Calculated properties

Experimentally, LiSiBO4 (I-4) has a volume of 9.29 Å³/atom (diffraction). When LiSiBO4 (I-4) is calculated with HSE06, the mean atomic volume is 9.4 Å3/atom.
We ran PBE on intermetallic V2Be (I4/mmm) and found that its mean atomic volume is 11.8 Å3/atom.